Q: What does PBEsol0 give for Cd4Zn2S3Se3 (P3m1)?
A: The calculated band-gap energy is 2.3 eV.

Q: What does PBE give for Mg2Ag3Zn (R-3m) (on the lattice of Mg2Cu3Zn)?
A: The calculated band-gap energy is 0.0 eV.

Task: estimate the LDA result for BaZn2As2 (Pnma) (-1.5% uniaxial strain along [100]).
Answer: calculated band-gap energy 0.0 eV
Measurements on unstrained BaZn2As2 (tetragonal ThCr2Si2-type (beta), I4/mmm) find a band gap of 0.23 eV (ceramic, four-probe dc conductivity).

Q: What does GW (G0W0 from PBEsol) give for cubic perovskite strontium titanium oxide (-4.5% biaxial strain parallel to (111), zero out-of-plane strain)?
A: The calculated band-gap energy is 3.5 eV.
Experiment gives unstrained SrTiO3 (Pm-3m) a band gap of 3.2 eV (powder, photoelectrochemical photocurrent spectrum).

Task: estimate the LAK result for As$_2$PbSn (#122).
Answer: calculated band-gap energy 0.2 eV

Task: estimate the r²SCAN result for ordered Ga$_{0.5}$Al$_{0.5}$P$_{0.25}$Sb$_{0.75}$ (#6).
Answer: calculated band-gap energy 0.0 eV

Q: What does HSEsol give for ScInN2 (C2/m) (+1.5% shear strain between [001] and [010])?
A: The calculated band-gap energy is 2.5 eV.

Task: estimate the HSE06 result for a sheet of ScGe2SbSe5 (-3% biaxial strain in its plane).
Answer: calculated band-gap energy 0.6 eV